{"compound": "orthorhombic ordered Ta0.5Nb0.5Mo", "space_group": "Pmmm, #47", "method": "PBE", "transverse speed of sound in a polycrystal [km/s]": 2.558, "elastic Debye temperature [K]": 333.3}
{"compound": "monoclinic GeMg2O6Sn", "space_group": "Cc, #9", "system": "+1.5% biaxial strain in the (100) plane, other dimensions held", "method": "r²SCAN", "mean electron mass [m_e]": 0.39}
{"compound": "orthorhombic BaOSZn", "space_group": "Cmcm, #63", "system": "+3.6% biaxial strain in the (100) plane", "method": "CHGNet 0.3.0 (machine-learned potential)", "volume [Å³/atom]": 21.1, "measured": "unstrained BaOSZn (Cmcm): volume = 19.47 Å³/atom (240 K, diffraction)"}
{"compound": "ZrSnS3Se", "space_group": "P3m1", "system": "-3.6% biaxial strain in the (0001) plane", "method": "PBE+D3(BJ)", "volume [Å³/atom]": 21.8}
{"compound": "tetragonal Cu2Zn", "space_group": "I4/mmm, #139", "method": "PET-OMat-S (machine-learned potential)", "volume [Å³/atom]": 12.6}
{"compound": "cubic GaS8W4", "space_group": "F-43m, #216", "system": "+1.5% biaxial strain in the (001) plane", "method": "PBE", "volume [Å³/atom]": 18.4}
{"compound": "tetragonal Nb2Se5", "space_group": "I4/mmm, #139", "method": "LDA", "density of states within about 0.2 eV of the Fermi level [states/eV per atom]": 0.528}
{"compound": "monoclinic Al7As4P3", "space_group": "C2, #5", "system": "+2% biaxial strain in the (001) plane", "method": "GFN1-xTB (tight binding)", "energy relative to the unstrained cell [meV/atom]": 5.747, "mean in-plane stress, positive in tension [GPa]": 2.095}
{"compound": "ZrSiO4", "space_group": "R-3m", "system": "at 4 GPa", "method": "WC", "volume [Å³/atom]": 21.9, "measured": "ZrSiO4 (I41/amd) at ambient pressure: volume = 10.94 Å³/atom (diffraction)"}
{"compound": "rhombohedral N5Nb3Ti2", "space_group": "R-3m, #166", "method": "AM05", "density of states within about 0.2 eV of the Fermi level [states/eV per atom]": 0.447}
{"compound": "hexagonal IIn", "space_group": "P6_3/mmc, #194", "method": "r²SCAN", "density [g/cm³]": 3.777, "mean distance to the nearest neighbour [Å]": 3.429, "lattice constant a [Å]": 5.939, "lattice constant c [Å]": 6.959, "shortest distance from In to another atom [Å]": 3.429, "measured": "IIn (orthorhombic, Cmcm): density = 5.32 g/cm³ (298 K)"}
{"compound": "rhombohedral AlAsGaSb", "space_group": "R3m, #160", "method": "PBE", "elastic constant C33 [GPa]": 112.3, "elastic constant C44 [GPa]": 29.51, "Poisson's ratio (Hill average)": 0.243, "Vickers hardness (empirical estimate) [GPa]": 5.100, "longitudinal speed of sound in a polycrystal [km/s]": 4.673, "transverse speed of sound in a polycrystal [km/s]": 2.723}
{"compound": "tetragonal ordered Sn0.5Si0.5O2", "space_group": "I-4, #82", "system": "-0.5% biaxial strain in the (110) plane", "method": "PBEsol", "volume [Å³/atom]": 17.8}
{"compound": "monoclinic Ga2InO6Sc", "space_group": "Cm, #8", "system": "+2% biaxial strain in the (001) plane, other dimensions held", "method": "PBE", "mean electron mass [m_e]": 0.25}
{"compound": "triclinic AlGa2InN6Y2", "space_group": "P1, #1", "method": "PBE", "volume [Å³/atom]": 14.1}
{"compound": "SSn", "system": "nanosheet, +1.6% uniaxial strain along a shortest lattice vector", "method": "PBEsol", "transverse strain in the plane [%]": -1.143}
{"compound": "tetragonal CdFeNiPb", "space_group": "P4mm, #99", "method": "PET-OMat-S (machine-learned potential)", "volume [Å³/atom]": 17.4}
{"compound": "TiSiC2", "space_group": "P3m1", "system": "+2% biaxial strain in the (0001) plane", "method": "r²SCAN", "volume [Å³/atom]": 12.0}
{"compound": "trigonal HfS3Se3Zr2", "space_group": "P3m1, #156", "system": "-3% uniaxial strain along [11-20]", "method": "r²SCAN+D3(BJ)", "volume [Å³/atom]": 23.5}
{"compound": "trigonal CrN2W", "space_group": "P-3m1, #164", "system": "-2% uniaxial strain along [0001]", "method": "PBEsol", "remark": "doubtful", "mean transverse strain [%]": 0.554}
{"compound": "half-Heusler NiSnTi", "method": "rSCAN", "volume [Å³/atom]": 17.1, "measured": "volume = 17.47 Å³/atom (diffraction)"}
{"compound": "TiS2", "space_group": "P-3m1", "method": "PBE+D3(BJ)", "volume [Å³/atom]": 17.9, "measured": "volume = 19.14 Å³/atom (diffraction)"}
{"compound": "MoSe6Te2W3", "system": "nanosheet, +1% uniaxial strain in its plane, at right angles to a shortest lattice vector", "method": "PBEsol", "remark": "doubtful", "electron affinity [eV]": 3.47}
{"compound": "tetragonal NiSb2Tl", "space_group": "P-4m2, #115", "method": "SevenNet-l3i5 (machine-learned potential)", "energy of formation [eV/atom]": 0.17}
{"compound": "rhombohedral O3W", "space_group": "R-3c, #167", "system": "on the lattice of TeO3", "method": "PBE0@PBE", "calculated smallest direct gap [eV]": 3.788, "measured": "unstrained O3W (P21/c): smallest direct gap = 3.5 eV (direct optical gap, photoelectrochemical)"}
{"compound": "CdSi4", "space_group": "Fmmm", "method": "PBE", "calculated band gap [eV]": 0.00}
{"compound": "Li2O", "space_group": "Pn-3m", "method": "WC", "calculated smallest direct gap [eV]": 3.162}
{"compound": "orthorhombic Mg4S2SeTe", "space_group": "Imma, #74", "system": "Imma order with 46% unlike pairs", "method": "PBEsol", "density [g/cm³]": 3.793, "mean distance to the nearest neighbour [Å]": 2.672, "lattice constant a [Å]": 7.695, "lattice constant b [Å]": 7.698, "lattice constant c [Å]": 10.87}
{"compound": "SnGeO4", "space_group": "P21/c", "system": "+1.6% biaxial strain in the (001) plane", "method": "rigid-ion Morse (force field)", "lowest optical phonon at the zone centre (negative if imaginary) [cm⁻¹]": 81.64}
{"compound": "hexagonal Al3CoNd3Pr5", "space_group": "P6_3mc, #186", "method": "PBE", "lattice constant a [Å]": 10.66, "lattice constant c [Å]": 7.012}
{"compound": "cubic AgAlCuPt", "space_group": "F-43m, #216", "method": "SevenNet-0 (machine-learned potential)", "remark": "without LO-TO splitting", "top optical phonon [cm-1]": 209}
{"compound": "monoclinic ordered W0.25Mo0.75", "space_group": "P2/m, #10", "system": "-0.75% biaxial strain in the (001) plane", "method": "SevenNet-l3i5 (machine-learned potential)", "energy relative to the unstrained cell [meV/atom]": 1.307, "mean in-plane stress, positive in tension [GPa]": -1.792}